Simulation summary

CeNi2Al3 in P6/mmm, #191 was studied in rev-vdW-DF2, where its spin moment at the Ce site equals 0.00 μ_B.

As measured, Mn15Si26 (I-42d) has a = 5.525 Å (298 K). higher manganese silicide Mn15Si26 was studied in revPBE, where its cell parameter a equals 5.513 Å and its length of lattice vector c equals 65.280 Å.

As measured, Nb2SnC (P63/mmc) has a = 3.227, c = 13.874 Å (synchrotron powder X-ray diffraction). Nb2SnC MAX phase in P63/mmc was studied in DFT-r2SCAN, where its cell parameter a equals 3.270 Å and its length of lattice vector c equals 13.770 Å.

Within HSE06+D3, EuGa2Se4 in Fddd, #70 is found to have a calculated band-gap energy of 2.05 eV.

Experimentally, TiBr2 (P-3m1) has a formation enthalpy of -402 kJ/mol (298 K). TiBr2 (titanium dibromide) in P-3m1, #164 was studied in r²SCAN+D4, where its ΔEf equals -1.38 eV per atom.

In the lab, Th2S3 (Pnma) shows a volume of 23.61 Å³/atom (diffraction). Within RPBE, Th2S3 (thorium sesquisulfide) in Pnma, #62 is found to have a cell volume per atom of 23.9 Å³ per atom.

As measured, KNb3O8 (Cmcm) has an optical gap of 3.7 eV (at an unstated temperature, on a powder). KNb3O8 (potassium triniobate) in Cmcm, #63 (single point on the r2SCAN geometry) was studied in an optimally tuned hybrid with spin-orbit coupling, where its calculated band-gap energy equals 4.94 eV.

Within LAK, 1T-chromium ditelluride in P-3m1, #164 is found to have a sound velocity, longitudinal of 2.52 km/s, a speed of sound (shear) of 1.17 km/s and a Debye characteristic temperature of 121 K.